{"compound": "Fe₃Co₃Pb₂C₂", "space_group": "P4̄m2", "method": "DFT (LDA)", "remark": "doubtful: it includes the strain energy of another functional's geometry", "formation energy [eV atom⁻¹]": 0.1}
{"compound": "Mn₂FeCo", "space_group": "Pmm2", "system": "uniaxial strain ∥ [001]: -1%", "method": "MEAM (force field)", "atomic volume [Å3/atom]": 12}
{"compound": "Co₂PtAl", "space_group": "Pmmm", "system": "+0.8% (100) biaxial strain", "method": "DFT (PBE)", "magnetic moment per atom [μB/atom]": 0.7}
{"compound": "TlTi5Se8", "space_group": "C2/m", "system": "at 3 GPa", "method": "DFT (LDA)", "atomic volume [Å3/atom]": 19, "experimental value": "TlTi5Se8 (C2/m) at ambient pressure: volume 21.22 Å³/atom (diffraction)"}
{"compound": "Al₃Ga₃P₂As₄", "space_group": "Cm", "method": "PET-OMat-S (machine-learned potential)", "elastic Debye temperature θ_D [K]": 378.2}
{"compound": "InN", "space_group": "F4̄3m", "system": "uniaxial strain ∥ [111]: -1%", "method": "DFT (LDA)", "ΔE vs. the undeformed cell [meV per atom]": 0.970, "uniaxial stress σ (positive in tension) [GPa]": -2.038}
{"compound": "MgZn₅S₃Se₃", "space_group": "P3m1", "method": "revPBE", "remark": "doubtful: it includes the strain energy of another functional's geometry", "formation energy [eV atom⁻¹]": -0.8}
{"compound": "Pb2BiTaO6", "space_group": "I4/m", "method": "DFT (LDA)", "hole effective mass (harmonic mean over directions) [mₑ]": 0.448}
{"compound": "Na₃Li₂F₅", "space_group": "R3̄m", "system": "uniaxial strain ∥ [0001]: +4.5%", "method": "DFT (PBEsol)", "atomic volume [Å3/atom]": 11}
{"compound": "TaO₂", "space_group": "I4₁/amd", "system": "under 6 GPa", "method": "PW91", "calculated band gap E_g [eV]": 0.0, "experimental value": "TaO2 (P42/mnm): band gap 0.3 eV (film, spectroscopic ellipsometry)"}
{"compound": "AlBAs₂", "space_group": "P4̄m2", "method": "DFT (PBE)", "elastic Debye temperature θ_D [K]": 475.2}
{"compound": "Ti₄AlN₃ MAX phase", "system": "uniaxial strain ∥ [112̄0]: -1.2%", "method": "GFN1-xTB (tight binding)", "ΔE vs. the undeformed cell [meV per atom]": 1.145, "uniaxial stress σ (positive in tension) [GPa]": -3.154}
{"compound": "Mg2CdSn5Se8", "space_group": "Pm", "system": "+2.4% biaxial strain in the (001) plane, other dimensions held", "method": "DFT (r2SCAN)", "calculated band gap E_g [eV]": 1.0}
{"compound": "Co₃Pt₂Pd", "space_group": "P4/mmm", "method": "DFT (PBEsol)", "DOS near E_F (about ±0.2 eV) [states/eV per atom]": 1.139, "degree of spin polarisation around E_F [%]": -68.16, "maximum site-projected spin moment [μ_B]": 1.848}
{"compound": "Cd4HgSSe4", "space_group": "R3m", "system": "at 6 GPa", "method": "DFT (PBEsol)", "atomic volume [Å3/atom]": 25}
{"compound": "NbN", "space_group": "I4₁md", "method": "HSEsol", "calculated E_g^dir [eV]": 1.274}
{"compound": "CaMg₂Bi₂", "space_group": "P3̄m1", "system": "under uniaxial strain of +1% in the [11̄00] direction, other dimensions fixed", "method": "DFT (r2SCAN)", "lowest zone-center optical phonon frequency (negative if imaginary) [cm⁻¹]": 57.93}
{"compound": "InGaPAs", "space_group": "R3m", "system": "+2.4% (0001) biaxial strain", "method": "DFT (LDA)", "calculated band gap E_g [eV]": 0.0}
{"compound": "MoSSe", "system": "sheet, biaxial in-plane strain ε = +1%", "method": "rSCAN", "IP [eV]": 5.8}
{"compound": "CuSeO₄", "space_group": "Cmcm", "system": "uniaxial strain ∥ [100]: +1.5%", "method": "DFT (PBEsol)", "maximum site-projected spin moment [μ_B]": 0.631, "ΔE vs. the undeformed cell [meV per atom]": 0.985, "uniaxial stress σ (positive in tension) [GPa]": 1.851, "experimental value": "CuSeO4 (Pnma): ordered moment 0.9 μB (for Cu, give or take 0.1, at 7.2 K, by neutron diffraction, on a powder)"}
{"compound": "YZn₂", "space_group": "Fd3̄m", "method": "MACE-MPA-0 (machine-learned potential)", "shear modulus (VRH average) [GPa]": 36.69, "modulus of elasticity (Hill average) [GPa]": 92.30, "c11 [GPa]": 115.7, "c12 [GPa]": 37.50, "c44 [GPa]": 35.17, "isotropic Poisson ratio (VRH)": 0.258}
{"compound": "Pb₂HfSnO₆", "space_group": "P4/mmm", "method": "DFT (PBE)", "crystallographic density D_x [g cm⁻³]": 9.433, "⟨d_NN⟩ [Å]": 2.230, "unit-cell parameter a [Å]": 4.156, "unit-cell edge length c [Å]": 8.232, "⟨d_NN⟩ (Sn site, 6-fold coordination) [Å]": 2.064}
{"compound": "2H-GaS", "system": "+3% (0001) biaxial strain", "method": "DFT (LDA)", "atomic volume [Å3/atom]": 22, "experimental value": "unstrained GaS (P63/mmc): volume 21.57 Å³/atom (diffraction)"}
{"compound": "CdZn3O4", "space_group": "P4/mmm", "method": "MACE-MPA-0 (machine-learned potential)", "formation energy [eV atom⁻¹]": -1.3}
{"compound": "Al4B4N4As3P", "space_group": "P-6m2", "system": "+4.5% biaxial strain in the (0001) plane", "method": "r²SCAN+D3(BJ)-ATM", "remark": "without LO-TO splitting", "highest phonon wavenumber at q = 0 (without LO–TO splitting) [cm⁻¹]": 858}
{"compound": "LaAlO₃", "space_group": "Imma", "system": "+1.2% (001) biaxial strain", "method": "DFT (PBE)", "ΔE vs. the undeformed cell [meV per atom]": 3.725, "average in-plane stress (tensile positive) [GPa]": 4.446}
{"compound": "Zr₄HfSe₁₀", "space_group": "Immm", "method": "DFT (PBEsol)", "calculated band gap E_g [eV]": 0.0}
{"compound": "pyrite-type PdSe₂", "system": "+1.6% (111) biaxial strain", "method": "PET-MAD-S 1.6 (machine-learned potential)", "ΔE vs. the undeformed cell [meV per atom]": 3.346, "average in-plane stress (tensile positive) [GPa]": 1.629}
{"compound": "In₃GaS₄", "space_group": "P3m1", "system": "constrained to the In₃GaSe₄ lattice", "method": "GW (G0W0@PBE)", "calculated E_g^dir [eV]": 1.020}
{"compound": "SnGeO₄", "space_group": "C2/m", "system": "constrained to the SnSiO₄ lattice", "method": "HSE06@PBE", "calculated band gap E_g [eV]": 4.1}
{"compound": "GeS", "system": "sheet, biaxial in-plane strain ε = -2.4%", "method": "DFT (LDA)", "hole effective mass (harmonic mean over directions) [mₑ]": 0.567}
{"compound": "Cd₄S₂TeSe", "space_group": "P4mm", "method": "DFT (LDA)", "electronic density of states at the Fermi level N(E_F) [states/eV per atom]": 0.125}